DFT results

compound & space group & case & experiment & theory & remark & result \\
\hline
tetragonal ordered LaOBr0.5Cl0.5 & P4mm & - & - & r²SCAN & - & density ρ 5.67 g/cm^3; decomposition energy ΔEd (compound minus competing phases) 5 meV atom⁻¹; E_coh per atom 6.09 eV per atom \\
rhombohedral RbTh3As4 & R-3m & - & - & GGA-PBE & - & formation energy from the elements -1.16 eV per atom \\
⅔ H + ⅓ SH on Ge(111) at −2% strain & - & - & - & GGA-PBEsol & - & surface grafting energy -0.116 eV per site \\
hexagonal BaPd5 & P6/mmm & (10-10) face & - & GGA-PBE & - & E_surf 1.10 J m⁻² \\
hexagonal BaCuSi & P63/mmc & - & - & r²SCAN & - & average volume per atom 25.1 A^3/atom \\
trigonal ScZrS3 & P3m1 & - & - & r²SCAN & - & magnetization M 0.00 μB/atom \\
tetragonal CsHS & I4/m & - & - & r²SCAN+rVV10 & - & magnetization M 0.00 μB/atom \\
rhombohedral Nb12Os4O & R32 & NM calculation & - & r²SCAN & - & formation energy from the elements -0.38 eV per atom \\
NV⁻ center with two Ge cap atoms in 3C-SiC containing 0.9% ¹³C and 0.9% ²⁹Si under (0, +0.6, 0)% strain & - & - & - & VASP (HSE06) and PyCCE & - & nuclear memory count per defect centre 0.198; T2,Ramsey 5.19 µs; spin-echo coherence time 3.10 ms \\
tetragonal CsCdPO4 & I-4 & - & - & a hybrid's calculation of manganese's light (HSE06 ΔSCF on r²SCAN+U's structure, scaled to measurement) & - & photon energy of Mn(II) emission 2.36 eV \\
ReO(PO4) & P4/n & no spin & - & r²SCAN & - & calculated VBM–CBM gap 0.00 eV \\
triclinic UNbO5F & P-1 & - & - & r²SCAN+rVV10 & - & formation energy from the elements -3.15 eV per atom \\
grossite (CaAl4O7) & - & gap: HSE06, wavelength: 589, thickness: 500 & - & r²SCAN+rVV10 with independent particles and HSE06's gap, where absorption reaches 1 per μm & - & photon energy at which the absorption coefficient reaches 1 μm⁻¹ 6.22 eV \\
rhombohedral Tl2Mg2Te3 & R-3m & - & - & r²SCAN+rVV10 & - & density ρ 6.63 g/cm^3; decomposition energy ΔEd (compound minus competing phases) 45 meV atom⁻¹; E_coh per atom 2.95 eV per atom \\
CuInSe2:Zn (30% CuGaSe2, [Zn] = 10^17 cm⁻³, growth temperature 600 °C, anion share 1, Cu share 1) & - & - & - & VASP (PBEsol) & in holes, at the solubility limit & log₁₀(doping limit/cm⁻³) 20.89 \\
2H-MoS2 & P63/mmc & - & formation enthalpy = -276.1 kJ/mol (molybdenite, C7, 298.15 K) & r²SCAN+D4 & - & formation energy from the elements -1.00 eV per atom \\